Simulation summary

When Hf₀.₅Zr₀.₅O₂:Ce (Pca2₁, Ce on 18.8% of cation sites) (relaxed lattice parameters and positions (zero stress), one Hf₁₃Zr₁₃Ce₆O₆₄ SQS, no configurational averaging) is calculated with DFT-LDA, the a-axis length is 5.239 Å, the b-axis lattice parameter is 5.086 Å and the lattice parameter c is 5.102 Å.
We ran r2SCAN+rVV10 on BaZrO₃ (perovskite) ((001) film at +1% biaxial strain, space group Fmmm, pseudocubic axes a ≤ b) (remark: not checked against measurements; its symmetry isn't settled) and found that its unit-cell dimension a is 4.236 Å, its unit cell parameter b is 4.236 Å, its c is 4.171 Å, its V/Z is 74.84 Å³ and its average cation–anion–cation bond angle between linked octahedra is 176.5 deg.
When wurtzite-structure AlN containing 16.7 at.% magnesium and 16.7 at.% zirconium relative to total cations ((0001) film, 0% biaxial strain, one Al₃₂Mg₈Zr₈N₄₈ SQS) is calculated with DFT-LDA (remark: not checked against measurements), the a-axis length is 3.226 Å and the lattice parameter c is 4.985 Å.
We ran DFT (PBEsol) on sphalerite-type ZnO with Ti occupying 2.08% of the cation sublattice and compensating vacancies occupying 2.08% of it (relaxed lattice parameters and positions (zero stress), one Zn₄₆TiO₄₈ SQS, no configurational averaging) (remark: not checked against measurements) and found that its a-axis length is 4.551 Å.
We ran r2SCAN+rVV10 on wurtzite GaN alloyed with Sb at 4.17% of the cation sites (relaxed lattice parameters and positions (zero stress), one Ga₄₆Sb₂N₄₈ SQS, no configurational averaging) (remark: not checked against measurements) and found that its a-axis length is 3.193 Å and its lattice parameter c is 5.221 Å.
We ran r2SCAN+rVV10 on a 180° domain wall on the (010) plane of Pca2_1 Hf₀.₉₈₆Si₀.₀₁₄O₂ (tetragonal order parameter not reversed, polar layers in phase, one randomly generated arrangement with 216 sites) and found that its unit-cell parameter a in the single-domain state is 5.228 Å, its lattice constant b (of a single domain) is 5.009 Å and its single-domain lattice constant c is 5.043 Å.
We ran DFT-LDA on wurtzite AlN with Zn on 8.33% of the cation sites and Hf on 8.33% of the cation sites ((0001) film at -3% biaxial strain, one quasi-random Al40Zn4Hf4N48 cell) (remark: not checked against measurements) and found that its a-axis length is 3.049 Å and its lattice parameter c is 5.080 Å.
We ran r2SCAN+rVV10 on anatase TiO₂:Bi (2 Bi replacing Ti, 1 O vacancy, 12-formula-unit cell) (most favorable arrangement found, P1 symmetry, no external stress, a ≤ b in the ideal anatase frame) (remark: not checked against measurements; the anatase cell is partly reconstructed) and found that its unit-cell dimension a is 3.540 Å, its unit cell parameter b is 3.656 Å, its c is 11.280 Å, its V/Z is 36.36 Å³ and its maximum lattice angle deviation from 90° is 4.9 deg.
When HfO₂:Ce (Pca2₁, Ce on 6.25% of cation sites) ((111) film, -2% biaxial strain, one Hf₃₀Ce₂O₆₄ SQS) is calculated with DFT (PBEsol) (remark: not checked against measurements), the a-axis length is 5.196 Å, the b-axis lattice parameter is 5.015 Å and the lattice parameter c is 5.047 Å.
When ceric oxide (CeO₂) (Fm3̄m, cubic) (cubic fluorite phase) is calculated with DFT (PBEsol), the unit cell dimension a is 5.401 Å. When CeO2 (Fm-3m) is measured, a = 5.41 Å (fluorite, X-ray diffraction).
We ran r2SCAN meta-GGA on Bi₂Pd₂Sr (P4/nmm, tetragonal) (remark: without dispersion, so weakly bound layers or chains may lie too far apart) and found that its unit cell dimension a is 4.846 Å and its c is 10.893 Å.
We ran RPBE on HgPt (P4/mmm, tetragonal) and found that its unit cell dimension a is 3.055 Å and its c is 3.976 Å. In the lab, HgPt (P4/mmm) shows a = 2.971, c = 3.825 Å (diffraction).